Simulation summary

formula & symmetry & system & theory & result & lab value \\
\hline
Ga7BN8 & Cm & - & r²SCAN & heat of formation -0.61 eV atom⁻¹ & - \\
tetragonal Ge₂Ni₄Zr & P4₂/mnm, #136 & - & Meep, on r²SCAN & wire grid polarizer contrast ratio at 365 nm 23.0 dB; wire-grid transmission for the passed polarisation at 365 nm 65 % & - \\
AlV3O9 & C2/c & - & r²SCAN+U with the gap of HSE06, with independent particles & imaginary part of the film's refractive index at 365 nm 0.00; film RI at 365 nm 2.30 & - \\
γ-N₃Nb₄ & I4/mmm, #139 & - & r²SCAN & rigidity modulus 156 GPa; E 398 GPa & - \\
tetragonal As₂CuMn₂O₂Sr₂ & I4̄m2, #119 & - & r²SCAN & calculated band gap 0.00 eV & - \\
monoclinic LaS₆Sc₃(301̄) surface & P2₁/m, #11 & - & r²SCAN+rVV10 & E_vac − E_VBM 6.31 eV & - \\
orthorhombic B₃Cr₂ & Cmcm, #63 & - & r²SCAN, with independent particles & imaginary part of the film's refractive index at 193 nm 1.91; film RI at 193 nm 1.86 & - \\
MgAl2O4 spinel & Fd-3m & temperature: 300, grain: 20, mass of: Al, mass: 69.7 & Boltzmann equation in r²SCAN, with Al's mass set to 69.7 & Tr(κph)/3 at room temperature from the phonon Boltzmann equation at the r2SCAN level, with one atomic species assigned a different mass 28.67 W/mK; largest eigenvalue of κ_lat (r2SCAN, phonon BTE, T = 300 K, one element's mass altered) 28.67 W/mK; smallest principal component of the lattice thermal conductivity tensor at room temperature from the Boltzmann transport equation with r²SCAN and a modified mass for one element 28.67 W/mK; lattice thermal conductivity anisotropy κ_max/κ_min at room temperature with one element's mass changed (BTE, r2SCAN) 1.00; orientationally averaged lattice thermal conductivity κl at room temperature with monoisotopic elements and mass substitution on one species (Peierls–Boltzmann equation, r2SCAN) 28.84 W/mK; mean relative phonon linewidth at room temperature (BTE, r2SCAN, one element's mass changed) 1.10 % & - \\
hexagonal AlMnPt & P6₃/mmc, #194 & - & Meep, on r²SCAN & wire grid polarizer contrast ratio at 365 nm 23.1 dB; wire-grid transmission for the passed polarisation at 365 nm 65 % & - \\
antifluorite disodium sulfide & Fm3̄m, #225 & - & r²SCAN+rVV10 & mass per unit volume 1.90 g cm⁻³; energy relative to the most stable decomposition products -598 meV/atom; cohesive energy (E_coh) 3.05 eV atom⁻¹ & density = 1.856 g/cm³ (293 K), cohesive energy = 2.94 eV per atom (heats of formation) \\
orthorhombic Mn₂O₅V & Pnma, #62 & - & r²SCAN+U & heat of formation -2.20 eV atom⁻¹ & - \\
monoclinic As₃Sr₂Zn₂ & C2/m, #12 & - & r²SCAN, of the electrons alone, at long wavelengths & birefringence magnitude 0.241; index of refraction (n) 3.338 & - \\
AgCuIn2Te2S2 & C2 & - & r²SCAN+rVV10 & lattice thermal conductivity along the a axis at room temperature from the Boltzmann transport equation with r2SCAN 1.62 W/mK; lattice thermal cond. κ_latt ∥ b (T = 300 K, r2SCAN, Boltzmann eq.) 1.28 W/mK; c-axis κ_lat at room temperature from first-principles Boltzmann transport (r²SCAN) 1.87 W/mK; cutoff MFP giving half of the total lattice thermal conductivity at room temperature by the BTE with the r2SCAN meta-GGA 43.2 nm; Tr(κL)/3 of the isotopically pure material at room temperature (BTE, r2SCAN functional) 1.63 W/mK; four-phonon scattering fraction for heat-carrying modes at room temperature from the Boltzmann transport equation with r2SCAN 23.7 % & - \\
rock-salt GaN & Fm-3m & - & HSE06 & calculated band gap 1.90 eV & GaN (P63mc): band gap = 3.34 eV \\
rhombohedral N₃Y₂Zr₂(011̄8) surface & R3̄m, #166 & - & r²SCAN & work function Φ 2.69 eV & - \\
monoclinic Ge₄Hf₄ScTa & Pm, #6 & - & r²SCAN & ωp,min over all directions 3.17 eV; largest plasma energy ħω_p along any direction 3.52 eV; a-axis plasma frequency 3.28 eV; plasma frequency along the b axis 3.52 eV; Drude plasma frequency for E ∥ c 3.22 eV; square root of the Fermi-surface average of v_F² 3.59 10⁵ m/s & - \\